Simulation summary

tetragonal Fe₂IrNi [P4/mmm] by PBEsol (remark: doubtful: it includes the strain energy of another functional's geometry) → formation energy per atom 0.08 eV per atom
rhombohedral Cs₄HgNi₃F₁₂ [R3̄m] by PBEsol → formation energy per atom -2.11 eV per atom
MnCrAl2 [Fm-3m] by MACE-MPA-0 (machine-learned potential) → formation energy per atom -0.13 eV per atom
beta-Sn₃N₄ [P6₃/m] by PBE → formation energy per atom 0.34 eV per atom
tetragonal Ag₄HfS₄ [I4̄2m] by PET-OMAD-S (machine-learned potential) → formation energy per atom -0.51 eV per atom
TaNbAl6 [P4/mmm] by PBEsol → formation energy per atom -0.38 eV per atom
tetragonal ordered In₀.₅Al₀.₅Sb [P4̄m2] by revPBE → formation energy per atom -0.16 eV per atom
orthorhombic Cd₄S₂SeTe [Pmmm] by PET-OMAD-S (machine-learned potential) → formation energy per atom -0.40 eV per atom
tetragonal Ba₂ScNbO₆ [P4/mmm] by AM05 (remark: doubtful: it includes the strain energy of another functional's geometry) → formation energy per atom -3.05 eV per atom
cubic MgPt [Pm3̄m] by r2SCAN → formation energy per atom -0.90 eV per atom; vs measured: MgPt (P213): formation enthalpy = -157 kJ/mol (give or take 0.022, at 298 K, by solution calorimetry)
W3MoSe2Te6 [Pm] by rev-vdW-DF2 → formation energy per atom -0.19 eV per atom
CaLa2TiO6 [P21/c] by PBE → formation energy per atom -3.24 eV per atom
cubic ZnFeCo₄S₈ [F4̄3m] by PET-OMat-S (machine-learned potential) → formation energy per atom -0.45 eV per atom
orthorhombic GeZr₂O₆ [C222] by PBEsol → formation energy per atom -2.70 eV per atom
hexagonal FePd₉ [P6̄m2] by PET-OMat-S (machine-learned potential) → formation energy per atom -0.01 eV per atom
rhombohedral HfTaC₂ [R3̄m] by PET-OMat-S (machine-learned potential) → formation energy per atom -0.87 eV per atom
rhombohedral Ti₂CO [R3̄m] by PBEsol (remark: doubtful: it includes the strain energy of another functional's geometry) → formation energy per atom -1.89 eV per atom
In3GaAs4 [R3m] by PBE → formation energy per atom -0.25 eV per atom
cubic ErNbMo₄ [F4̄3m] by PBEsol → formation energy per atom 0.19 eV per atom
orthorhombic Ti₂Sn₃O₁₀ [Cmm2] by PBE → formation energy per atom -2.15 eV per atom
tetragonal ordered Sn₁.₅Ge₀.₅C [I4̄m2] by r2SCAN → formation energy per atom 0.60 eV per atom
rhombohedral GaAlNAs [R3m] by PBEsol → formation energy per atom -0.26 eV per atom
WSnSe₄, sheet by LDA → formation energy per atom -0.21 eV per atom
Mn2SiO5 [Cmc21] by PBE+U → formation energy per atom -2.32 eV per atom